{"compound": "LiLa", "space_group": "P4/mmm", "method": "DFT-PBEsol", "density of states within about 0.4 eV of the Fermi energy [states/eV per atom]": 1.322, "Hill-averaged shear modulus G_H [GPa]": 11.70, "E_Hill [GPa]": 30.35, "frequency of the highest optical mode at Γ in the computed cell [1/cm]": 320.2, "isotropic Poisson ratio (VRH)": 0.297, "longitudinal wave velocity of the polycrystalline aggregate [km s⁻¹]": 3.049}
{"compound": "AlAg", "space_group": "P4/mmm", "method": "DFT-PBEsol", "density of states within about 0.4 eV of the Fermi energy [states/eV per atom]": 0.360, "frequency of the highest optical mode at Γ in the computed cell [1/cm]": 268.8, "ΔE_mix vs. Fm-3m Al and Fm-3m Ag [meV/atom]": -38.00}
{"compound": "ordered Ta0.5Nb0.5N", "space_group": "P-6m2", "system": "superlattice with 2/2 periodicity", "method": "DFT-r2SCAN", "density of states within about 0.4 eV of the Fermi energy [states/eV per atom]": 0.072}
{"compound": "AlCu", "space_group": "P4/mmm", "method": "DFT-PBEsol", "density of states within about 0.4 eV of the Fermi energy [states/eV per atom]": 0.302, "frequency of the highest optical mode at Γ in the computed cell [1/cm]": 331.9}
{"compound": "YTl", "space_group": "R-3m", "method": "DFT-PBEsol", "density of states within about 0.4 eV of the Fermi energy [states/eV per atom]": 0.684, "Hill-averaged shear modulus G_H [GPa]": 20.62, "E_Hill [GPa]": 55.72, "single-crystal elastic constant C11 [GPa]": 104.0, "single-crystal elastic constant C12 [GPa]": 47.78, "single-crystal elastic constant C13 [GPa]": 36.49}
{"compound": "Ag3Pd", "space_group": "Pm-3m", "method": "DFT-PBEsol", "density of states within about 0.4 eV of the Fermi energy [states/eV per atom]": 0.291, "Hill-averaged shear modulus G_H [GPa]": 39.90, "E_Hill [GPa]": 109.1, "frequency of the highest optical mode at Γ in the computed cell [1/cm]": 191.3, "ΔE_mix vs. Fm-3m Ag and Fm-3m Pd [meV/atom]": -50.88, "isotropic Poisson ratio (VRH)": 0.367}
{"compound": "AuGa2", "space_group": "Fm-3m", "method": "PBE+D3(BJ)", "density of states within about 0.4 eV of the Fermi energy [states/eV per atom]": 0.311, "unscreened plasma energy averaged over polarisation directions [eV]": 7.639, "orientation-averaged ρλ product [10⁻¹⁶ Ω m²]": 10.15}
{"compound": "IrPt", "space_group": "P4/mmm", "method": "DFT-PBEsol", "density of states within about 0.4 eV of the Fermi energy [states/eV per atom]": 1.298, "Hill-averaged shear modulus G_H [GPa]": 141.8, "E_Hill [GPa]": 373.2, "frequency of the highest optical mode at Γ in the computed cell [1/cm]": 197.7, "ΔE_mix vs. Fm-3m Pt and Fm-3m Ir [meV/atom]": 109.1, "isotropic Poisson ratio (VRH)": 0.316}
{"compound": "bcc W", "method": "WC", "density of states within about 0.4 eV of the Fermi energy [states/eV per atom]": 0.500}
{"compound": "alpha-MoB2", "space_group": "P6/mmm", "method": "DFT-r2SCAN", "density of states within about 0.4 eV of the Fermi energy [states/eV per atom]": 0.465}
{"compound": "rock-salt YS", "space_group": "Fm-3m", "method": "SCAN", "density of states within about 0.4 eV of the Fermi energy [states/eV per atom]": 0.400}
{"compound": "body-centered cubic Ta", "method": "SCAN", "density of states within about 0.4 eV of the Fermi energy [states/eV per atom]": 1.242}
{"compound": "Ru2AlSi", "space_group": "P4/mmm", "system": "superlattice with 1/1 periodicity", "method": "DFT-PBEsol", "remark": "doubtful", "density of states within about 0.4 eV of the Fermi energy [states/eV per atom]": 0.406}
{"compound": "face-centered cubic Ti", "method": "DFT-PBE", "density of states within about 0.4 eV of the Fermi energy [states/eV per atom]": 1.700, "unscreened plasma energy averaged over polarisation directions [eV]": 5.779, "orientation-averaged ρλ product [10⁻¹⁶ Ω m²]": 5.479, "lab value": "Ti (P63/mmc): plasma energy 2.52 eV (Drude fit by eye to infrared optical constants)"}
{"compound": "Ti3InN4", "space_group": "Pm-3m", "method": "DFT-r2SCAN", "density of states within about 0.4 eV of the Fermi energy [states/eV per atom]": 0.453, "excess enthalpy over a mechanical mixture of Fm-3m TiN and Fm-3m InN [meV/atom]": 244.8}
{"compound": "rock-salt TiC", "space_group": "Fm-3m", "method": "WC", "density of states within about 0.4 eV of the Fermi energy [states/eV per atom]": 0.160}
{"compound": "Y2HfB6", "space_group": "R-3m", "method": "DFT-PBE", "density of states within about 0.4 eV of the Fermi energy [states/eV per atom]": 0.266, "excess enthalpy over a mechanical mixture of P6/mmm YB2 and P6/mmm HfB2 [meV/atom]": 30.66}
{"compound": "AlB2", "space_group": "P6/mmm", "method": "DFT-r2SCAN", "density of states within about 0.4 eV of the Fermi energy [states/eV per atom]": 0.122}
{"compound": "Nb", "space_group": "Im-3m", "method": "DFT-PBE", "remark": "doubtful", "density of states within about 0.4 eV of the Fermi energy [states/eV per atom]": 1.401}
{"compound": "Ag3Rh", "space_group": "Pm-3m", "method": "DFT-PBEsol", "density of states within about 0.4 eV of the Fermi energy [states/eV per atom]": 0.740, "frequency of the highest optical mode at Γ in the computed cell [1/cm]": 202.8, "ΔE_mix vs. Fm-3m Rh and Fm-3m Ag [meV/atom]": 237.5}
{"compound": "Ru3Pd", "space_group": "Pm-3m", "method": "DFT-PBEsol", "density of states within about 0.4 eV of the Fermi energy [states/eV per atom]": 1.181, "Hill-averaged shear modulus G_H [GPa]": 178.1, "E_Hill [GPa]": 448.5, "frequency of the highest optical mode at Γ in the computed cell [1/cm]": 217.5, "ΔE_mix vs. Fm-3m Pd and Fm-3m Ru [meV/atom]": 139.3, "isotropic Poisson ratio (VRH)": 0.259}
{"compound": "LiZn", "space_group": "Pmma", "method": "revTPSS", "density of states within about 0.4 eV of the Fermi energy [states/eV per atom]": 0.318}
{"compound": "ordered Zn0.25Cd0.75O", "space_group": "Pm-3m", "method": "DFT-PBE", "remark": "doubtful", "density of states within about 0.4 eV of the Fermi energy [states/eV per atom]": 0.048}
{"compound": "rock-salt TaC", "space_group": "Fm-3m", "method": "DFT (LDA)", "density of states within about 0.4 eV of the Fermi energy [states/eV per atom]": 0.304}
{"compound": "Mg4AgPd3Sb4", "space_group": "P-43m", "method": "DFT-PBEsol", "density of states within about 0.4 eV of the Fermi energy [states/eV per atom]": 0.364, "Hill-averaged shear modulus G_H [GPa]": 31.61, "E_Hill [GPa]": 84.15, "frequency of the highest optical mode at Γ in the computed cell [1/cm]": 228.2, "isotropic Poisson ratio (VRH)": 0.331, "longitudinal wave velocity of the polycrystalline aggregate [km s⁻¹]": 4.332}
{"compound": "ordered ScSb0.5P0.5", "space_group": "P4/mmm", "method": "LAK", "density of states within about 0.4 eV of the Fermi energy [states/eV per atom]": 0.105}
{"compound": "Ba3Sr", "space_group": "Fm-3m", "method": "PBE+D3", "density of states within about 0.4 eV of the Fermi energy [states/eV per atom]": 1.427}
{"compound": "ordered Hf0.75Zr0.25C", "space_group": "Pm-3m", "method": "DFT-PBE", "density of states within about 0.4 eV of the Fermi energy [states/eV per atom]": 0.148, "excess enthalpy over a mechanical mixture of Fm-3m ZrC and Fm-3m HfC [meV/atom]": 1.246}
{"compound": "AgRh", "space_group": "P4/mmm", "method": "rSCAN", "density of states within about 0.4 eV of the Fermi energy [states/eV per atom]": 1.009, "spin polarisation in the vicinity of the Fermi level [%]": -48.27, "largest single-site spin moment (m_max) [Bohr magnetons]": 0.864}
{"compound": "CsCl-type ScCu", "method": "AM05", "density of states within about 0.4 eV of the Fermi energy [states/eV per atom]": 0.813}
{"compound": "fluorite-type CoSi2", "space_group": "Fm-3m", "method": "TPSS", "density of states within about 0.4 eV of the Fermi energy [states/eV per atom]": 0.320}
{"compound": "fluorite-type LuH2", "space_group": "Fm-3m", "method": "DFT-PBEsol", "remark": "doubtful", "density of states within about 0.4 eV of the Fermi energy [states/eV per atom]": 0.178}